Computed values

At the DFT (PBE) level, CsCl-type TiZn (-1.6% biaxial strain parallel to (001)) shows a mean atomic volume of 15.4 Å³ per atom.
According to SevenNet-l3i5 (machine-learned potential), InGaP2 (P3m1) has a mean atomic volume of 23.7 Å³ per atom.
According to MACE-MPA-0 (machine-learned potential), C3Hf2NZr2 (R3m) (uniaxial [0001] strain of +1%) has a mean atomic volume of 12.7 Å³ per atom.
At the DFT (PBEsol) level, MgO5Sn2 (Cmcm) (uniaxial [010] strain of +1%) shows a mean atomic volume of 13.1 Å³ per atom.
At the EAM (force field) level, Co6MoTa (P-6m2) (-2.25% biaxial strain parallel to (0001)) shows a mean atomic volume of 11.8 Å³ per atom.
In experiments on unstrained Mg3As2 (Pn-3m), the volume is 22.70 Å³/atom (diffraction). At the PET-OMat-S+D3(BJ) (machine-learned potential) level, Mg3As2 (trimagnesium diarsenide) (Pn-3m) (+1.6% biaxial strain parallel to (001)) shows a mean atomic volume of 23.5 Å³ per atom.
According to DFT (PBE), NbW (Cmmm) has a mean atomic volume of 16.9 Å³ per atom.
At the BLYP level, cubic rubidium trifluorocadmate shows a mean atomic volume of 18.8 Å³ per atom.